- antimony(III) phosphate(010) [P2<sub>1</sub>/m], d<sub>slab</sub> = 14.6 Å: DFT-PBEsol ionization energy 6.83 eV
- Y4S5O [P21212]: DFT (LDA) (remark: doubtful: it includes the strain energy of another functional's geometry) heat of formation -2.45 eV/atom
- ordered Mg<sub>0.5</sub>Zn<sub>0.5</sub>O [P3m1], neutral zinc vacancy (VZn), 36-atom supercell: DFT-PBE computed max. energy gap near E<sub>F</sub> 1.951 eV, computed energy gap between occupied and unoccupied states 0.000 eV [expt.: Mg0.5Zn0.5O (alloy, P63mc): band gap 4.5 eV (film)]
- FeCoNi, (010) film, about 9 Å thick (on the ordered crystal's own axes), with Ru for the outermost Fe: DFT-r2SCAN density of states within about 0.2 eV of the Fermi energy 1.060 states/eV per atom, spin polarization near the Fermi level -60.51 %, maximum site-projected spin moment 2.940 μ_B
- K2TaNbO6 [Imm2]: DFT-r2SCAN volume 12.8 A^3/atom
- AlBN<sub>2</sub> [Cm], cadmium substitutional on aluminum (CdAl), dopant: Cd, 12.5%: vdW-DF2 (remark: doubtful: a missing or small moment may come from starting with too little spin, or none) total spin moment per cell 0.000 μ_B, maximum site-projected spin moment 0.000 μ_B
- 2H-copper indium oxide, neutral copper vacancy (VCu), 32-atom cell, chemical potentials of the pure elements: PET-OMat-S (machine-learned potential) defect formation enthalpy ΔH<sub>f</sub> 1.00 eV
- CdZnSSe [P3m1], (11-20) surface, 8.2 Å film: DFT (LDA) (remark: doubtful: it includes the strain energy of another functional's geometry) E<sub>surf</sub> 0.34 J m⁻²
- Ta<sub>2</sub>VW<sub>3</sub>(010) [Cmmm], d<sub>slab</sub> = 6.8 Å: DFT-PBEsol density of states within about 0.2 eV of the Fermi energy 0.937 states/eV per atom
- SiAl<sub>7</sub> [P4/mmm], mercury substitutional on silicon (HgSi), 1 of 8 replaced: DFT-r2SCAN substitutional energy 0.29 eV
- ordered AlIn<sub>0.5</sub>Ga<sub>1.5</sub>As<sub>2</sub>N [Cm]: DFT-PBEsol heat of formation -0.36 eV/atom
- Au3Li2Rb [P-3m1, trigonal]: DFT-PBE density 8.038 g/cc, mean nearest-neighbor separation 2.799 Å, cell parameter a 4.522 Å, lattice constant c 8.054 Å, average distance from Rb to its 8 nearest neighbors 3.696 Å, average distance from Li to its 8 nearest neighbors 2.795 Å